Calculated properties

1. gamma-brass (Cu5Zn8), (001) biaxial strain, ε = -1%: DFT (PBE) (remark: doubtful) average DOS within approximately ±0.4 eV of the Fermi level 0.203 states/eV per atom
2. In5Ga3Se5S3 in Pm, monoclinic, (001) biaxial strain, ε = +2%: PBE+D3(BJ) calculated Eg 0.24 eV
3. indium aluminum gallium arsenide In2Al2GaAs5 in C2, monoclinic: DFT (PBEsol) cell length a 13.00 angstrom, unit-cell parameter b 5.836 angstrom, lattice constant c 9.197 angstrom, density 4.878 g cm⁻³, mean nearest-neighbour distance 2.491 angstrom, angle β between the conventional lattice vectors a and c 134.8 degrees
4. SnSi2Ge3 in Imm2, -2.4% biaxial strain in the (001) plane: GFN1-xTB (tight binding) E_strain 9.463 meV per atom, average in-plane stress (σxx + σyy)/2 (tensile > 0) -2.641 GPa
5. lead scandium tantalum oxide Pb2ScTaO6 in P4/mmm, tetragonal, at 2 GPa: SevenNet-0 (machine-learned potential) volume per atom 13.6 A^3/atom
6. Ga4TeSe2S in P3m1, trigonal: PBE+D3 formation energy from the elements -0.53 eV/atom
7. Cs2ClBr in Fm-3m, cubic: WC calculated Eg 4.93 eV
8. CuPt-ordered Ga2PAs: PBE0 calculated Eg 2.30 eV [experiment: Ga2PAs (alloy, F-43m): band gap = 2.0 eV (300 K)]
9. Ga4As3Bi in Pmm2, orthorhombic, at 2 GPa: DFT (LDA) calculated Eg 0.00 eV
10. vanadium tungsten oxide V3WO8 in Cmmm, orthorhombic: PET-OMat-S (machine-learned potential) Hill shear modulus 76.39 GPa, E_Hill 202.2 GPa, Hill-averaged Poisson ratio 0.323, isotropic aggregate VP 7.084 km s⁻¹, transverse acoustic velocity vT in polycrystalline form 3.620 km s⁻¹, ΘD (elastic) 542.4 K
11. zirconium aluminum carbide Zr3Al3C5 in P6_3/mmc, hexagonal: DFT (PBE) average DOS within approximately ±0.4 eV of the Fermi level 0.093 states/eV per atom
12. barium yttrium bismuth oxide Ba2YBiO6 in P4/mmm, tetragonal: MACE-MPA-0+D3(BJ) (machine-learned potential) formation energy from the elements -2.61 eV/atom